r²SCAN+U gives Mn₅O₈ (R3̄m) a cell volume per atom of 11.9 Å3/atom. Measurements on Mn5O8 (C2/m) find a volume of 10.42 Å³/atom (diffraction).